Task: estimate the r2SCAN+D3(BJ) result for Ti2Mo2S5Te3 (space group P3m1) (uniaxial strain ε = +0.75% along [1-100]).
Answer: electronic DOS in a window of about ±0.4 eV centered on the Fermi energy 0.396 states/eV per atom, strain energy per atom 0.266 meV/atom and longitudinal stress in uniaxial tension (+) or compression (−) 0.672 GPa

Q: What does r2SCAN give for chalcopyrite ZnGeAs2 (at 2 GPa)?
A: The mean atomic volume is 21.9 Å³ per atom.
Experiment gives ZnGeAs2 (I-42d) at ambient pressure a volume of 22.40 Å³/atom (diffraction).

Q: What does PBEsol give for Ca2PtAuP2 (space group Amm2)?
A: The electronic DOS in a window of about ±0.4 eV centered on the Fermi energy is 0.297 states/eV per atom and the largest normal-mode wavenumber at the simulation cell's Brillouin-zone center is 370.6 cm⁻¹.

Task: estimate the r2SCAN+D3(BJ)-ATM result for Sr4P2ClBr (space group P2/m).
Answer: lowest optical-branch frequency at the BZ center (negative for an imaginary mode) 65.38 cm⁻¹, average high-frequency dielectric constant 4.851 and direction-averaged n(0) 2.202